Simulation summary

r²SCAN gives MgTa2O6 in Pbcn a computed band gap of 4.7 eV. Experimentally, MgTa2O6 (P42/mnm) has a band gap of 4.28 eV (absorption edge in optical transmission).
r2SCAN+U gives Ti4FeMgO10 in Amm2, orthorhombic a computed band gap of 1.5 eV.
r2SCAN+rVV10 gives Hg3Cs2Ge2S8 in P-1, triclinic a computed band gap of 2.3 eV.
r2SCAN+rVV10 gives In3SbS2 in Pmn2_1, orthorhombic a computed band gap of 0.0 eV.
r2SCAN+U predicts that Mn2BiO5 in Pbam, orthorhombic has a computed band gap of 1.6 eV. In experiments on it, the band gap is 1.2 eV (approximate value).
r2SCAN+U gives WP2O7 in Pa-3, cubic a computed band gap of 1.8 eV.
r2SCAN+rVV10 predicts that MgCd2Se2S in Cmc21 has a computed band gap of 2.0 eV.
r²SCAN gives NbSr3NaO6 in R-3c, rhombohedral a computed band gap of 3.9 eV.
r²SCAN gives TaCu3TeS3 in R3m, rhombohedral a computed band gap of 1.8 eV.
r²SCAN gives RuSiP3O11 in R-3c, rhombohedral a computed band gap of 0.7 eV.
r²SCAN predicts that Li2SrTa2O7 in Cmcm has a computed band gap of 2.9 eV. Measurements on Li2SrTa2O7 (Cmcm) find an optical gap of 3.9 eV (roughly, at an unstated temperature, by diffuse reflectance, on a powder).
r2SCAN+U gives V5O9 in P1, triclinic a computed band gap of 0.3 eV. Measurements on V5O9 (P-1) find a band gap of 0.2 eV.